Compound, Symmetry, Case, Theory, Remark, Result, lab value
B2NP, #160, -, GGA-PBEsol, -, bulk modulus 222 GPa, -
AgCu3OS, #160, -, GGA-PBE, -, lowest zone-center optical phonon frequency (negative if imaginary) 55.92 cm⁻¹, -
MoSi2C3, P3m1, +1.5% biaxial strain in the (0001) plane, GGA-PBEsol, -, a-axis lattice constant 3.133 Å; unit-cell parameter c 16.05 Å; calculated density 4.578 g cm⁻³; mean nearest-neighbor separation 1.926 Å; shortest Si–X distance (X in the first shell) 1.889 Å; largest Si–ligand distance in the first coordination shell 1.953 Å, -
In2GaAs2Sb, Cm, +0.8% biaxial strain in the (100) plane, GGA-PBEsol, -, energy relative to the unstrained structure 1.132 meV atom⁻¹; average of the two in-plane principal stresses (tension taken as positive) 0.835 GPa, -
CuZn6O7, #44, -, MACE-MPA-0 (machine-learned potential), -, "Hill shear modulus 33.78 GPa; Young's modulus (Voigt–Reuss–Hill average) 92.93 GPa; Poisson's ratio (Voigt–Reuss–Hill average) 0.376; speed of sound (longitudinal, polycrystalline) 5.584 km/s; v_t (polycrystal) 2.492 km/s; Debye temperature from elastic constants 361.8 K", -
HgZnS2, #156, -, GGA-PBE, -, V/N 23 Å³/atom, -
Cu2PtNiAl4, #123, -, GGA-PBEsol, -, theoretical bandgap 0.0 eV, -
MgZn3O4, #156, +1.6% biaxial strain parallel to (0001), HSE06@PBE, -, theoretical bandgap 3.0 eV, "MgZn3O4 (alloy, P63mc): band gap = 3.83 eV (film, optical absorption)"
Mn3Cu3ZnAl5, #99, uniaxial strain ε = +0.8% along [100], PET-OMat-S (machine-learned potential), -, V/N 13 Å³/atom, -
ScGaN2, Pna21, -, LDA, doubtful, hole effective mass (harmonic mean over directions) 3.422 m_0, -
titanium orthosilicate (TiSiO4), #65, -0.8% biaxial strain parallel to (010), GW (G0W0@PBE), -, theoretical direct band gap 2.810 eV, -
SnGe3S2Se2, -, sheet, HSE, doubtful, VBM depth below vacuum 5.1 eV, -
antifluorite disodium oxide, -, uniaxial strain ε = +1.2% along [111], GW (G0W0@PBE), -, theoretical bandgap 3.4 eV, -
Ga2AlSb3, P3m1, -1% biaxial strain in the (10-10) plane, r²SCAN, -, V/N 29 Å³/atom, -
Mg3Zn4O7, #160, "ordered, space group R3m, 43% unlike pairs", SevenNet-l3i5 (machine-learned potential), -, formation enthalpy -1.9 eV per atom, -
antimony sulfide (Sb2S3), #166, +0.75% biaxial strain parallel to (0001), PW91, -, theoretical direct band gap 0.181 eV, "unstrained Sb2S3 (Pnma): smallest direct gap = 1.72 eV (single crystal, optical absorption)"